Computed values

Crystal	Symmetry	System	experimental value	Method	Remark	Result
KCO	I4/mmm, No. 139	-	-	HSE06	-	unit cell dimension a 3.957 angstrom; c 12.82 angstrom; volumetric mass density 2.221 g/cm^3; mean nearest-neighbour (NN) spacing 1.727 angstrom; average nearest-neighbor distance around K (CN = 9) 2.897 angstrom
Sr3V2O5H2	Immm, No. 71	N_O center (site 1 of 3), doped with 10% nitrogen	-	r2SCAN	not the ground state	unit cell dimension a 3.660 angstrom; b lattice parameter 3.899 angstrom; c 20.64 angstrom; mean dopant-site bond length (CN = 2) 1.875 angstrom; relative change in volume per atom -0.294 %
TmIn3	Pm-3m	-	a = 4.561 Å (diffraction)	PBEsol	-	unit cell dimension a 4.556 angstrom; volumetric mass density 9.012 g/cm^3; mean nearest-neighbour (NN) spacing 3.222 angstrom; shortest interatomic distance 3.222 angstrom
Ge3N4	I41/amd, No. 141	Pt_Ge center (6-fold site), 1 out of 12	-	r2SCAN	-	unit cell dimension a 5.844 angstrom; c 8.257 angstrom; mean dopant-site bond length (CN = 6) 2.052 angstrom; relative change in volume per atom 1.422 %
In2GaAlS6	C2/c	Ge substituting for Ga, 1 in 4	-	r2SCAN	-	unit cell dimension a 11.55 angstrom; b lattice parameter 15.88 angstrom; c 5.827 angstrom; mean dopant-site bond length (CN = 4) 2.224 angstrom; relative change in volume per atom 0.205 %
TiNbCo5Al	Pmm2, No. 25	-	-	r2SCAN	-	unit cell dimension a 3.415 angstrom; b lattice parameter 3.717 angstrom; c 7.529 angstrom
RuCo2Ni2Al5	Amm2, No. 38	-	-	r2SCAN	-	unit cell dimension a 2.948 angstrom; b lattice parameter 4.029 angstrom; c 20.18 angstrom; volumetric mass density 6.530 g/cm^3; mean nearest-neighbour (NN) spacing 2.466 angstrom; average nearest-neighbor distance around Ni (CN = 8) 2.505 angstrom
CuGa2PSe2	I-4m2, No. 119	-	-	HSE06	-	unit cell dimension a 3.907 angstrom; c 16.94 angstrom; volumetric mass density 5.034 g/cm^3; mean nearest-neighbour (NN) spacing 2.396 angstrom; average nearest-neighbor distance around Se (CN = 4) 2.430 angstrom
ScSbSeTe2	C2/m, No. 12	-	-	r2SCAN+D3(BJ)	-	unit cell dimension a 7.074 angstrom; b lattice parameter 4.084 angstrom; c 20.31 angstrom
ZnSnO3	R32, No. 155	Ge_Sn center, doped with 25% germanium	-	HSE06	-	unit cell dimension a 5.207 angstrom; c 14.01 angstrom; mean dopant-site bond length (CN = 6) 1.925 angstrom; relative change in volume per atom -3.571 %
NiAl2O4	I41/amd, No. 141	Pd_Al center, 1 out of 8	-	PBEsol	-	unit cell dimension a 5.748 angstrom; c 8.107 angstrom; mean dopant-site bond length (CN = 6) 2.059 angstrom; relative change in volume per atom 1.915 %
Ag5Sn2	P-1, No. 2	-	-	r2SCAN	-	unit cell dimension a 5.208 angstrom; b lattice parameter 7.245 angstrom; c 7.705 angstrom
HfGeO4	I41/a, No. 88	Li_Ge center, 1 out of 8	-	r2SCAN	-	unit cell dimension a 4.878 angstrom; c 10.49 angstrom; mean dopant-site bond length (CN = 4) 1.905 angstrom; relative change in volume per atom 0.748 %
Sc12TiAl3	P4/mmm	Ta substituting for Sc (site 1 of 5), 1 in 24	-	r2SCAN	-	unit cell dimension a 4.414 angstrom; c 17.79 angstrom; mean dopant-site bond length (CN = 12) 3.085 angstrom; relative change in volume per atom -1.361 %
Fr3Sb	I4/mmm, No. 139	-	-	HSE06	-	unit cell dimension a 9.470 angstrom; volumetric mass density 6.185 g/cm^3; mean nearest-neighbour (NN) spacing 4.101 angstrom; average nearest-neighbor distance around Sb (CN = 8) 4.101 angstrom
Sr2MnZnO2S2	Cm, No. 8	-	-	r2SCAN	-	unit cell dimension a 6.816 angstrom; b lattice parameter 3.941 angstrom; c 11.61 angstrom
Ta12S23Br	P31m	-	-	r2SCAN+D3(BJ)	-	unit cell dimension a 5.806 angstrom; c 23.91 angstrom
Sb2Se2Te	R3m, No. 160	-	a = 4.112, c = 29.495 Å (diffraction)	r2SCAN+rVV10	-	unit cell dimension a 4.114 angstrom; c 29.60 angstrom
chalcopyrite ZnSnSb2	-	-	a = 6.273, c = 12.546 Å (chalcopyrite, 298 K)	r2SCAN	doubtful: the k-mesh, or the interpolation on it, may be too coarse	unit cell dimension a 6.364 angstrom; c 12.50 angstrom
Rb2KNb3O9	P3m1, No. 156	-	-	PBEsol	-	unit cell dimension a 5.712 angstrom; c 7.018 angstrom; volumetric mass density 5.298 g/cm^3; mean nearest-neighbour (NN) spacing 2.071 angstrom; average nearest-neighbor distance around Nb (CN = 3) 1.893 angstrom
Cd3Hg4Te7	Cm, No. 8	In_Hg center (site 1 of 4), 1 out of 8	-	r2SCAN	-	unit cell dimension a 33.20 angstrom; b lattice parameter 4.691 angstrom; c 6.579 angstrom; mean dopant-site bond length (CN = 4) 2.866 angstrom; relative change in volume per atom 1.278 %
Cd2Zn2S3Se	P2	-	-	r2SCAN	-	unit cell dimension a 8.044 angstrom; b lattice parameter 5.690 angstrom; c 9.009 angstrom
Mo4Cr	I4/m, No. 87	-	-	r2SCAN	-	unit cell dimension a 6.923 angstrom; c 3.098 angstrom; volumetric mass density 9.747 g/cm^3; mean nearest-neighbour (NN) spacing 2.660 angstrom; shortest interatomic distance 2.660 angstrom
TaWMo3	I4mm, No. 107	Nb_W center, 1 out of 5	-	r2SCAN	-	unit cell dimension a 3.181 angstrom; c 15.98 angstrom; mean dopant-site bond length (CN = 8) 2.762 angstrom; relative change in volume per atom 0.444 %
Ti3ZnO	Cmcm, No. 63	-	-	r2SCAN	-	unit cell dimension a 3.077 angstrom; b lattice parameter 10.46 angstrom; c 8.323 angstrom
CsPH	P1, No. 1	Ba_Cs center (10-fold site), 1 out of 12	-	r2SCAN	-	unit cell dimension a 5.443 angstrom; b lattice parameter 6.457 angstrom; c 6.580 angstrom; mean dopant-site bond length (CN = 10) 3.198 angstrom; relative change in volume per atom -2.386 %
orthorhombic perovskite BaTiO3	-	Mg_Ti center, 1 out of 8	-	r2SCAN	-	unit cell dimension a 4.004 angstrom; b lattice parameter 5.708 angstrom; c 5.724 angstrom; mean dopant-site bond length (CN = 6) 2.126 angstrom; relative change in volume per atom 0.453 %
FeCoNiB3	Cm, No. 8	-	-	r2SCAN	-	unit cell dimension a 7.261 angstrom; b lattice parameter 2.898 angstrom; c 8.920 angstrom
SiTe2	C2/c, No. 15	B_Si center, 1 out of 12	-	r2SCAN+D3(BJ)	-	unit cell dimension a 11.35 angstrom; b lattice parameter 6.791 angstrom; c 6.411 angstrom; mean dopant-site bond length (CN = 4) 2.291 angstrom; relative change in volume per atom -2.265 %
B2 ScZn	-	-	a = 3.35 Å (diffraction)	r2SCAN	-	unit cell dimension a 3.334 angstrom
MgZnGa	P-6m2, No. 187	-	-	r2SCAN	-	unit cell dimension a 4.308 angstrom; c 3.249 angstrom; volumetric mass density 5.068 g/cm^3; mean nearest-neighbour (NN) spacing 2.649 angstrom; shortest interatomic distance 2.487 angstrom
FrNaS	Cmcm	-	-	r2SCAN	-	unit cell dimension a 7.133 angstrom; b lattice parameter 8.537 angstrom; c 7.306 angstrom; volumetric mass density 4.152 g/cm^3; mean nearest-neighbour (NN) spacing 2.907 angstrom; average nearest-neighbor distance around Na (CN = 2) 2.621 angstrom